formula  space group  system  method  remark  top zone-centre optical mode [cm^-1]  experiment
As2S3  C2/m  -  PBE+D3(BJ)  without LO-TO splitting  339  -
Ag9In2Ga  P2/m  -  MACE-MPA-0 (machine-learned potential)  doubtful; without LO-TO splitting  138  -
CdZnSe2  R3m  -  DFT-PBEsol  without LO-TO splitting  211  -
LuIn2GaO6  P-6m2  -  DFT-r2SCAN  without LO-TO splitting  689  -
HgZnSe2  P3m1  -  PET-MAD-S 1.6 (machine-learned potential)  without LO-TO splitting  206  -
CaZn3O4  Amm2  -  rigid-ion Morse (force field)  without LO-TO splitting  668  -
WS3  Pm-3m  +1.5% isotropic strain within the (001) plane  GFN1-xTB (tight binding)  without LO-TO splitting  430  -
HgMg2Se3  P-3m1  -  PET-OMat-S (machine-learned potential)  without LO-TO splitting  282  -
SnGeO4  Cmmm  +1% isotropic strain within the (001) plane  PBE+D3(BJ)  without LO-TO splitting  758  -
KBiF4  R-3m  -  SevenNet-l3i5 (machine-learned potential)  without LO-TO splitting  418  -
Cs2TiF6  P-3m1  -1.5% isotropic strain within the (0001) plane  DFT-PBEsol  without LO-TO splitting  580  -
cubic K2SiF6  -  -  DFT-r2SCAN  without LO-TO splitting  733  highest zone-centre phonon 722 cm⁻¹ (cubic, powder, infrared and INS)